Within HSE06, MgRuCuSn in F-43m is found to have a N(E) within ~0.2 eV of EF of 0.400 states/eV per atom, a ⟨vF⟩ of 7.549 10⁵ m/s, a shear modulus (VRH average) of 36.52 GPa, a Hill Young's modulus EH of 100.3 GPa, a C11 of 143.9 GPa and a C12 of 125.6 GPa.
Within LDA, AlNiCo2 in P4/mmm (at 12 GPa) is found to have a N(E) within ~0.2 eV of EF of 1.383 states/eV per atom, a ⟨vF⟩ of 1.994 10⁵ m/s, a spin polarization near EF of -32.21 % and a highest spin moment of any atom of 0.932 μ_B.
Within HSE06, NiIr4 in R-3m (under biaxial strain of -3% in the (0001) plane) is found to have a volume per atom of 13 Å³/atom.
Within MACE-MPA-0 (machine-learned potential), HfScAu8Zn2 in P-1 (at 3 GPa) is found to have a wavenumber of the lowest-lying optical phonon at the Brillouin zone centre (negative if imaginary) of 42.30 cm^-1.
Within r²SCAN, rock-salt NaBr in Fm-3m (+2% strain applied along the [110] axis) is found to have a density ρ of 3.246 g/cm^3, a mean nearest-neighbour (NN) spacing of 2.959 Å, a shortest Na–neighbor distance in the first coordination shell of 2.959 Å, a d_max from Na to its first coordination shell of 2.983 Å and a mean transverse strain ε_trans of -0.551 %. In experiments on unstrained NaBr (NaCl structure, Fm-3m), the density is 3.2 g/cm³.
Within PBEsol, Sn2CdO5 in Cmcm is found to have a ΔEf of -1.5 eV per atom.
Within GFN1-xTB (tight binding), α-Sn in Fd-3m is found to have a volume per atom of 34 Å³/atom. Measurements on Sn (Fd-3m) find a volume of 34.19 Å³/atom (diffraction).
Within Stillinger-Weber (force field), ZnHg3CdSe5 in R3m (remark: without LO-TO splitting) is found to have a top zone-centre optical mode of 309 cm^-1.
Within r2SCAN+D3(BJ), Ir3RhCu in Cm is found to have a volume per atom of 13 Å³/atom.
Within PBEsol, Ba3Mg2Cu2P4 in P-3m1 is found to have a wavenumber of the lowest-lying optical phonon at the Brillouin zone centre (negative if imaginary) of 52.38 cm^-1.
SnLu2MgO6 in R-3 was studied in r2SCAN+D3(BJ), where its ΔEf equals -3.0 eV per atom.
Within HSE06, CuRh2Hf in Fm-3m is found to have a N(E) within ~0.2 eV of EF of 0.428 states/eV per atom, a ⟨vF⟩ of 5.945 10⁵ m/s, a shear modulus (VRH average) of 66.82 GPa, a Hill Young's modulus EH of 180.0 GPa, a C11 of 244.6 GPa and a C12 of 171.1 GPa.
Within r2SCAN+D4, GaAuSe2O8 in C2/m is found to have a conduction-band effective mass of 0.58 m_e.
Within r²SCAN, RhScMg in P-62m is found to have a N(E) within ~0.2 eV of EF of 0.583 states/eV per atom.
Within r²SCAN, CaB2C2 in I4/mcm is found to have a ΔEf of -0.5 eV per atom.
GaPt2Zr2Sb in I-42d was studied in r²SCAN, where its hole eff. mass (directional harmonic avg.) equals 0.526 m_e.
Within rMS-RPBEl, Zr3PtCu2Al3 in P-62m is found to have a ΔEf of -0.7 eV per atom.
La3Y3Li3Mg2Al in Imm2 (on the lattice of La3Y3Zn3Mg2Al) was studied in MACE-MPA-0 (machine-learned potential) (remark: without LO-TO splitting), where its top zone-centre optical mode equals 272 cm^-1.
Within PET-OMat-S (machine-learned potential), BiCdSrF in P4/nmm (-1% strain applied along the [110] axis) (remark: without LO-TO splitting) is found to have a top zone-centre optical mode of 217 cm^-1.
Within PET-OMAD-S (machine-learned potential), Zn2Hg2CaSe5 in I-4m2 is found to have a volume per atom of 27 Å³/atom.
Within HISS, LiPdZr in Fmm2 is found to have a calculated electronic band gap of 0.0 eV.
Within AM05, CdHg6S7 in R3m is found to have a calculated electronic band gap of 0.0 eV.
Within RPA@r2SCAN, Sr2SiGeN4 in I-4 is found to have a mixing energy relative to SrGeN2 and SrSiN2 in the I-42d structure of 4.290 meV per atom.
Within SevenNet-0 (machine-learned potential), MgSeF in C2/m is found to have a ΔEf of -2.0 eV per atom.